ordered Sn₀.₁₈₇₅Ge₀.₁₂₅Si₀.₆₈₇₅ (#8) was studied in HSE06, where its calculated widest gap near the Fermi level equals 0.333 eV and its calculated gap between filled and empty levels equals 0.333 eV. A Sr-on-Na substitution (SrNa) in cubic Laves phase NaPt₂ (1 in 8) was studied in PBE, where its density of states within about 0.4 eV of the Fermi level equals 0.376 states/eV per atom. MgCdZnO₃ (#8) was studied in SevenNet-l3i5 (machine-learned potential), where its formation energy equals -1.66 eV per atom. A neutral W vacancy (VW) in WGeSi (#107) (under -1% of biaxial strain in the (001) plane, 27-atom cell) was studied in PBE, where its density of states within about 0.4 eV of the Fermi level equals 0.210 states/eV per atom. Within PBEsol, the (110) facet of ordered Hf₀.₅Zr₀.₅O₂ (#88) (5.4 Å film) is found to have a mean distance to the nearest neighbour of 2.054 Å, a distance between the film's outermost nuclei of 4.641 Å and a shortest distance between two atoms of 1.958 Å. Within PBE, the (100) surface of WMoN (I-4m2) (4.2 Å film) is found to have a work function of 4.02 eV. Within PBEsol, the (112̄0) facet of CdHgSTe (#160) (4.4 Å film) is found to have an ionization potential of 5.46 eV. A neutral Ga vacancy (VGa) in ordered In₀.₅Ga₀.₅N (#160) (28-atom cell) was studied in PBEsol, where its calculated widest gap near the Fermi level equals 0.253 eV and its calculated gap between filled and empty levels equals 0.000 eV. When In0.5Ga0.5N (alloy, wurtzite, P63mc) is measured, the band gap is 1.75 eV (film, 295 K, optical absorption).